DFT results

formula & symmetry & case & method & remark & result & experimental value \\
\hline
rock salt MgSe & - & - & HSE06 & - & theoretical electronic band gap 2.65 eV & MgSe (zinc blende, F-43m): band gap = 4.05 eV (300 K) \\
YNi2GeAs & I4mm & on the lattice of YNi2GeP & HSE06 & - & density of states within about 0.2 eV of the Fermi energy 0.312 states/eV per atom & - \\
ZrS2 & R-3m & at 1 GPa & r2SCAN+D3(BJ) & - & volume per atom 22.6 Å3/atom & - \\
In4BAs5 & I-4 & - & HSE06 & - & volume per atom 24.6 Å3/atom & - \\
V2AlZn5 & C222 & - & PBEsol & - & Zn–neighbour distance averaged over the 12 closest atoms 2.718 Å & - \\
CoGa2 & P4/mmm & -1% (110) biaxial strain & MACE-MPA-0 (machine-learned potential) & - & E_strained − E_unstrained 2.025 meV atom⁻¹; mean in-plane normal stress in the tension-positive convention -2.229 GPa & - \\
Li5PS & P4/mmm & - & SOGGA & - & bulk modulus B 45 GPa & - \\
Ba2SrAg & P4/mmm & - & PBEsol & - & elastic modulus C13 10.06 GPa; elastic modulus C33 25.21 GPa; elastic modulus C44 9.85 GPa; orientationally averaged unscreened plasma frequency 2.665 eV; unscreened plasma energy in the basal plane 2.901 eV; bare c-axis plasma frequency ω_p,c 2.116 eV & - \\
HfRh2Cu & Fm-3m & - & HSE06 & - & lowest q = 0 optical phonon frequency ν_opt (minus sign if imaginary) 151.2 1/cm & - \\
Ga2AlPAs2 & I-4m2 & at p = 2 GPa & r2SCAN & - & lowest q = 0 optical phonon frequency ν_opt (minus sign if imaginary) 82.04 1/cm; lattice thermal conductivity at 300 K, averaged over x, y and z 46.93 W/(m·K); lattice thermal conductivity perpendicular to the c axis at 300 K 52.11 W/(m·K); mean phonon thermal conductivity κ_ph at 300 K, excluding phonon-isotope scattering 48.24 W/(m·K) & - \\
NaBO2 & Cmc21 & +1.5% uniaxial strain along [010] & LDA & doubtful: it relaxed to a cell whose proportions differ from the given one's by over 8% & volume per atom 11.8 Å3/atom & unstrained NaBO2 (R-3c): volume = 11.08 Å³/atom (diffraction) \\
MgCd3SeTe3 & Pmm2 & uniaxially strained by -2% along [010] & r2SCAN & doubtful & average electronic part of the relative permittivity 6.602; polarization-averaged long-wavelength refractive index 2.569 & - \\
OsTlOCl4 & C2/m & +2% biaxial strain in the (100) plane & rVV10 & - & lowest q = 0 optical phonon frequency ν_opt (minus sign if imaginary) 34.88 1/cm & - \\
HfW2MoSi4 & Pm & - & optB88-vdW & - & density of states within about 0.2 eV of the Fermi energy 0.462 states/eV per atom & - \\
GdCuMnGe2 & I-4m2 & -3.6% (100) biaxial strain & SevenNet-l3i5 (machine-learned potential) & - & E_strained − E_unstrained 17.83 meV atom⁻¹; mean in-plane normal stress in the tension-positive convention -4.932 GPa & - \\
Tl2Ga2AlSb5 & R3m & - & HSE06 & - & formation energy per atom -0.09 eV per atom & - \\